First-principles data

Within GFN1-xTB (tight binding), ordered Ge₀.₅Si₂Sn₀.₅C₂ [Imm2, #44] is found to have a volume of 13.2 Å³/atom.
Within DFT (LDA), Sr2NbSnO6 [P4/mmm] is found to have a volume of 12.8 Å³/atom.
CrSb₂F₁₂ [P-1, #2] was studied in r²SCAN+rVV10, where its volume equals 13.0 Å³/atom.
RbScPBr [R3m, #160] was studied in MACE-MPA-0 (machine-learned potential), where its volume equals 28.4 Å³/atom.
PdAu [R-3m, #166] (under biaxial strain of -0.5% in the (10-10) plane) was studied in DFT-PBE, where its volume equals 16.7 Å³/atom.
Within DFT-r2SCAN, InAlPSb [Pmm2] is found to have a volume of 27.2 Å³/atom.
Mn₂AlB₂ MAB phase [Cmmm, #65] (uniaxial [100] strain of -0.5%) was studied in PET-OMat-S (machine-learned potential), where its volume equals 9.0 Å³/atom. Experiment gives unstrained Mn2AlB2 (Cmmm) a volume of 9.35 Å³/atom (diffraction).
Within EAM (force field), MgPd₆Au [P4/mmm, #123] (under biaxial strain of +1.5% in the (110) plane) is found to have a volume of 15.9 Å³/atom.
ZrSiO4 [P-421m] was studied in DFT-PBE, where its volume equals 10.4 Å³/atom. When ZrSiO4 (I41/amd) is measured, the volume is 10.88 Å³/atom (diffraction).
Within DFT-PBEsol, AgCrSeTe [R3m, #160] (8 GPa) is found to have a volume of 20.7 Å³/atom.
Within DFT-PBEsol, TiRuNi₂Si₈ [Cmmm, #65] (12 GPa) is found to have a volume of 13.2 Å³/atom.
Within PET-OMat-S (machine-learned potential), beta-MoSi₂ (under biaxial strain of +3% in the (0001) plane) is found to have a volume of 14.1 Å³/atom. As measured, unstrained MoSi2 (I4/mmm) has a volume of 13.42 Å³/atom (diffraction).
Nb₄ZrCN₄ [R3m, #160] (7.5 GPa) was studied in SevenNet-l3i5 (machine-learned potential), where its volume equals 11.1 Å³/atom.
ScBSb₂ [Cm, #8] was studied in DFT-PBE, where its volume equals 21.2 Å³/atom.
Within rigid-ion Morse (force field), TiSi₃O₈ [P3m1, #156] (under biaxial strain of +4.5% in the (10-10) plane) is found to have a volume of 19.4 Å³/atom.
ScRuGe [P-62m, #189] (under biaxial strain of -3.6% in the (0001) plane) was studied in DFT-r2SCAN, where its volume equals 15.7 Å³/atom.
Within AM05, rock-salt ZrN [Fm-3m] is found to have a volume of 11.8 Å³/atom. As measured, it has a volume of 11.99 Å³/atom (diffraction).
Within PBE+D3, CaZn₂P₂ [P-3m1, #164] is found to have a volume of 18.8 Å³/atom. Experiment gives it a volume of 19.31 Å³/atom (diffraction).
ordered In₀.₇₅Ga₀.₂₅N [P3m1, #156] was studied in DFT-PBE, where its volume equals 15.0 Å³/atom.
Within DFT (LDA), ZrSe2 [P-3m1] is found to have a volume of 23.3 Å³/atom.
Within vdW-DF, ZnAl4 [Ccce] is found to have a volume of 19.1 Å³/atom.
LaScB₂O₆ [R-3, #148] (uniaxial [11-20] strain of +0.75%) was studied in SCAN, where its volume equals 11.8 Å³/atom.
Within PBE+D3(BJ), wurtzite HgSe is found to have a volume of 29.4 Å³/atom. When HgSe (F-43m) is measured, the volume is 28.07 Å³/atom (diffraction).
Within Stillinger-Weber (force field), Zn3S2Se [P3m1] (+3% biaxial strain in the (0001) plane) is found to have a volume of 21.5 Å³/atom.